orthorhombic BaSi2 (space group Pnma) by r2SCAN+rVV10 → volume 28.9 Å³ per atom [experiment: volume = 29.03 Å³/atom (diffraction)]